Simulation summary

With r2SCAN, we obtain for orthorhombic AlAs2Ga2P (Imm2) a calculated minimum direct energy gap of 1.620 eV.
With optB88-vdW, we obtain for a (110)-oriented film of F2Sr (about 8 Å thick, with lead in place of the outermost strontium) a calculated minimum direct energy gap of 5.193 eV.
Calculations on trigonal GeSi5 (11-20) (P3m1) (film thickness: 5.8 Å, termination: H) with HSE06@PBE yield a calculated minimum direct energy gap of 2.151 eV.
With HSE06@PBE, we obtain for orthorhombic Mg4O5Zn (001) (Immm) (thickness t = 22.6 Å) a calculated minimum direct energy gap of 3.446 eV.
Calculations on a (100)-oriented surface of stishovite (O2Si) (thickness t = 12.7 Å) with HSE06@PBE yield a calculated minimum direct energy gap of 6.523 eV. Experimentally, bulk O2Si (P42/mnm) has an optical gap of 8.75 eV (single crystal, 290 K, optical absorption threshold).
Calculations on α-PbO2-type GeO2 (100) (thickness t = 8.6 Å) with HSE06@PBE yield a calculated minimum direct energy gap of 3.759 eV. In the lab, bulk GeO2 (rutile, P42/mnm) shows a band gap of 4.68 eV.
Calculations on the (001) surface of AlPO4 (P21) (9.0 Å film) with PBE+D3 yield a calculated minimum direct energy gap of 3.764 eV.
With HSE06@PBE, we obtain for AsGa (110) (thickness t = 6.0 Å) a calculated minimum direct energy gap of 1.540 eV. In experiments on bulk AsGa (zincblende, F-43m), the band gap is 1.5 eV.
With LDA, we obtain for CdCl2 (R-3m) a calculated minimum direct energy gap of 3.292 eV. In experiments on it, the band gap is 6.4 eV (single crystal, near-normal-incidence reflectance).
Calculations on antifluorite K2O (110) (thickness t = 11.2 Å) with HSE06 yield a calculated minimum direct energy gap of 2.066 eV.
With AM05, we obtain for the (100) surface of HInO2 (Pmn21) (6.6 Å film) a calculated minimum direct energy gap of 1.788 eV. Measurements on HInO2 (Pmn21) find an optical gap of 3.7 eV (at an unstated temperature, by diffuse reflectance, on a powder).
Calculations on rhombohedral GaInO3 (R3c) with PBE yield a calculated minimum direct energy gap of 1.829 eV. In experiments on GaInO3 (β-Ga2O3 type, C2/m), the band gap is 3.3 eV (approximate).
Calculations on trigonal Hg3S2Te (11-20) (P3m1) (thickness t = 8.5 Å) with HSE06 yield a calculated minimum direct energy gap of 1.448 eV.
Calculations on orthorhombic BiO4P (001) (Cmcm) (thickness t = 10.8 Å) with HSE06@PBE yield a calculated minimum direct energy gap of 5.417 eV.
With r²SCAN+rVV10, we obtain for delafossite CuO2Y (R-3m) a calculated minimum direct energy gap of 2.950 eV.
Calculations on the (11-20) surface of SrCaO2 (P-6m2) (5.1 Å film) with PBE yield a calculated minimum direct energy gap of 0.857 eV.
Calculations on rhombohedral GeS2Sb2Te2 (R3m) with HSE06 yield a calculated minimum direct energy gap of 1.027 eV.
With r2SCAN, we obtain for trigonal CGeSi2 (11-20) (P3m1) (thickness t = 6.8 Å) a calculated minimum direct energy gap of 0.649 eV.
With r2SCAN, we obtain for cubic Ag2O (111) (thickness t = 8.2 Å) a calculated minimum direct energy gap of 0.790 eV. As measured, bulk Ag2O (Pn-3m) has a band gap of 1.4 eV (direct, approximate).
With HSE06@PBE, we obtain for a two-dimensional (2D) nanosheet of monoclinic In4SSe3 (Cm) (thickness of 2 layers) a calculated minimum direct energy gap of 1.835 eV.
With HSE06, we obtain for α-H2Mg (001) (P4_2/mnm) (thickness t = 13.5 Å) a calculated minimum direct energy gap of 4.912 eV.
Calculations on orthorhombic GeO4Si (010) (Cmmm) (thickness t = 12.4 Å) with PBE0@PBE yield a calculated minimum direct energy gap of 4.822 eV.
Calculations on the (11-20) surface of GaAl2P3 (P3m1) (7.7 Å film) with PBE0@PBE yield a calculated minimum direct energy gap of 2.904 eV.
With HSE06@PBE, we obtain for trigonal AsIn3P2 (11-20) (P3m1) (thickness t = 4.3 Å) a calculated minimum direct energy gap of 2.341 eV.
Calculations on monoclinic In2S2Se (C2) with r²SCAN+D3(BJ) yield a calculated minimum direct energy gap of 0.318 eV.
Calculations on trigonal Te (0001) (thickness t = 6.0 Å) with PBE+D3(BJ) yield a calculated minimum direct energy gap of 1.020 eV. Experiment gives bulk Te (P3221) a band gap of 0.33 eV.
With PBE, we obtain for rhombohedral InN2Sc (11-20) (R-3m) (thickness t = 11.5 Å) a calculated minimum direct energy gap of 0.301 eV.
Calculations on AlSnN2Br (I-4m2) with HSE03 yield a calculated minimum direct energy gap of 1.355 eV.
Calculations on orthorhombic Cd2Te3Zn (100) (Imm2) (thickness t = 4.5 Å) with PBE yield a calculated minimum direct energy gap of 2.302 eV.
Calculations on a two-dimensional (2D) nanosheet of monoclinic SSeSn (C2/m) (thickness of 2 layers) with HSE06@PBE yield a calculated minimum direct energy gap of 1.730 eV.
Calculations on rhombohedral AlGaSb2 (R3m) with HSE06@PBE yield a calculated minimum direct energy gap of 0.628 eV.
With PBEsol, we obtain for trigonal AlGa2NP2 (11-20) (P3m1) (thickness t = 7.3 Å) a calculated minimum direct energy gap of 1.362 eV.